Calculated properties

AcAlF6 (space group R-3m), at 8 GPa by DFT (r2SCAN) → a-axis length 6.911 Å, lattice constant c 6.676 Å, density 6.638 g/cm³, average nearest-neighbor distance 1.880 Å, mean distance d_avg of the 6 nearest atoms from the Al site 1.780 Å
V4GaGe (space group P4/mmm), +2% biaxial strain in the (001) plane by DFT (r2SCAN) → a-axis length 3.216 Å, lattice constant c 8.078 Å, density 6.880 g/cm³, average nearest-neighbor distance 2.612 Å, shortest V nearest-neighbour distance 2.595 Å, longest V–neighbour distance in the first coordination sphere 3.216 Å
Cu2Ni3Y (space group P6/mmm), +0.75% biaxial strain in the (0001) plane by DFT (r2SCAN) → a-axis length 4.945 Å, lattice constant c 3.904 Å, density 7.875 g/cm³, average nearest-neighbor distance 2.491 Å, shortest Ni nearest-neighbour distance 2.418 Å, longest Ni–neighbour distance in the first coordination sphere 2.472 Å
GaTi2Ge3 (space group Amm2), +2.4% biaxial strain in the (001) plane by DFT (r2SCAN) → a-axis length 3.756 Å, cell length b 3.747 Å, lattice constant c 13.98 Å, density 6.469 g/cm³, average nearest-neighbor distance 2.654 Å, shortest Ge nearest-neighbour distance 2.610 Å
GaIn2As2Sb (space group P1) by DFT (r2SCAN) → a-axis length 4.305 Å, cell length b 6.124 Å, lattice constant c 7.485 Å, density 5.536 g/cm³, average nearest-neighbor distance 2.566 Å, As–neighbour distance averaged over the 4 closest atoms 2.597 Å
Rb3BAs2 (space group C2/c) by DFT (r2SCAN) → a-axis length 9.790 Å, cell length b 9.471 Å, lattice constant c 9.680 Å, density 3.310 g/cm³, average nearest-neighbor distance 2.597 Å, conventional-cell β 111.2 ° [measured: a = 9.772, b = 9.443, c = 9.649 Å (on the paper's own axes), density 3.334 g/cm³ (monoclinic, single crystal, X-ray density)]
InBNP (space group P3m1), at 5 GPa by hybrid DFT (HSE06) → a-axis length 3.307 Å, lattice constant c 5.619 Å, density 5.323 g/cm³, average nearest-neighbor distance 1.801 Å, shortest B nearest-neighbour distance 1.527 Å, longest B–neighbour distance in the first coordination sphere 1.527 Å
NbCo2Si2 (space group Fmmm) by DFT (r2SCAN) → a-axis length 5.092 Å, cell length b 5.094 Å, lattice constant c 9.691 Å, density 7.053 g/cm³, average nearest-neighbor distance 2.320 Å, Nb–neighbour distance averaged over the 16 closest atoms 2.908 Å